DFT results

Eu2BN2Cl (space group No. 166); DFT-r2SCAN (remark: the magnetic order is undecided); magnetic moment 2.33 μB per atom
Ni2ZrS4 (space group No. 88); DFT-HSE06; calculated band gap 1.29 eV
MoCl2 (space group No. 139); r²SCAN+U+rVV10; density 3.69 g/cm³; energy above competing phases 244 meV/atom; vs expt.: MoCl2 (amorphous): density = 3.714 g/cm³ (298 K)
NaBiCu2F8 (space group No. 97); DFT-r2SCAN; strongest hopping in the frontier d bands 0.032 eV; spread of the frontier d orbitals' levels 0.00 eV; width of the frontier d band 0.42 eV; dimensions in which the strong hoppings join the ions 3
ZrOSe (space group No. 156); DFT-HSE06; calculated band gap 1.40 eV
MnFe4S7 (space group No. 5); DFT-r2SCAN; magnetic moment 0.00 μB per atom
TlIn3Se4 (space group No. 125); DFT-PBEsol; volume 26.8 Å³ per atom
MgCuSb (space group No. 62); DFT-r2SCAN; volume 19.5 Å³ per atom; vs expt.: MgCuSb (F-43m): volume = 19.55 Å³/atom (diffraction)
Ca3ScAs3 (space group R3c); DFT-r2SCAN; density 3.88 g/cm³; energy above competing phases -3 meV/atom; cohesive energy 4.14 eV/atom
Lu2Sc2Hf3O12 (space group No. 1); DFT-PBE; calculated least direct gap 4.44 eV
LaYMn6Si5 (space group No. 107); DFT-r2SCAN; density 5.13 g/cm³; energy above competing phases 64 meV/atom; cohesive energy 4.41 eV/atom; states at Fermi level 0.50 per eV per atom
K2HfS3 (space group No. 193); r²SCAN with spin-orbit coupling; spin splitting at the valence edge in r2SCAN 0.000 meV; Rashba coefficient of the valence edge in r2SCAN 0.00 eV Å; spin splitting at the conduction edge in r2SCAN 0.000 meV; Rashba coefficient of the conduction edge in r2SCAN 0.00 eV Å; valley splitting of the valence edge in r2SCAN 0.000 meV
Y7Ni2B4C7 (space group No. 139); DFT-r2SCAN; magnetic moment 0.00 μB per atom
LiBi2SbO6 (space group No. 146); r²SCANh; volume 13.2 Å³ per atom
Fe2CrVO6 (space group No. 146); DFT-r2SCAN; density 5.21 g/cm³; cohesive energy 5.57 eV/atom
ScRe3OsSi2 (space group P2/m); DFT-r2SCAN; volume 15.4 Å³ per atom
CaPdSn2 (space group No. 63); DFT-r2SCAN; bulk modulus 65 GPa
EuCdSn (space group No. 186); DFT-r2SCAN; calculated band gap 0.00 eV
Mn4B3 (space group No. 15); DFT-PBE; volume 8.6 Å³ per atom
BiHg3Se4Br (space group No. 186), start: r²SCAN; GW (G0W0 from r²SCAN); calculated band gap 2.02 eV
SrRh6As4 (space group No. 187); DFT-r2SCAN; volume 15.8 Å³ per atom; vs expt.: volume = 15.66 Å³/atom (diffraction)
Y2TeSe2 (space group C2/m); DFT-HSE06; formation energy -1.99 eV per atom
ordered Cs0.5Rb1.5Se (space group No. 26); r²SCAN+rVV10; density 3.89 g/cm³; energy above competing phases 2 meV/atom; cohesive energy 2.73 eV/atom
La3OsIr2Ga3 (space group P-62m); DFT-r2SCAN; bulk modulus 91 GPa
tetragonal LiYO2 (space group No. 141); DFT-HSE06; calculated band gap 6.05 eV
NaLiAg2I4 (space group No. 10); DFT-r2SCAN; magnetic moment 0.00 μB per atom
YCo4Ni (space group P6/mmm); DFT-PBE; anisotropy field in PBE 8.4 T; magnetic hardness κ in PBE 2.22; bound on the energy product in PBE 144 kJ/m³; magnetisation μ0M in PBE 0.85 T
NaCu2P (space group Cmcm); DFT-PBEsol; density 4.80 g/cm³; states at Fermi level 0.29 per eV per atom
VCl3 (space group No. 148); DFT-HSE06; calculated least direct gap 2.70 eV; vs expt.: VCl3 (R-3): band gap = 2.08 eV (film, 1 layer, 4.3 K, scanning tunnelling spectroscopy)
BaMn2ThO6 (space group P4/mmm); DFT-r2SCAN; density 7.84 g/cm³; energy above competing phases 53 meV/atom; cohesive energy 6.05 eV/atom; states at Fermi level 0.12 per eV per atom
BaB2O4 (space group R3c); DFT-HSE06; magnetic moment 0.00 μB per atom
YCo (space group Pm-3m), no spin; DFT-r2SCAN; density 6.67 g/cm³; cohesive energy 4.35 eV/atom; states at Fermi level 0.66 per eV per atom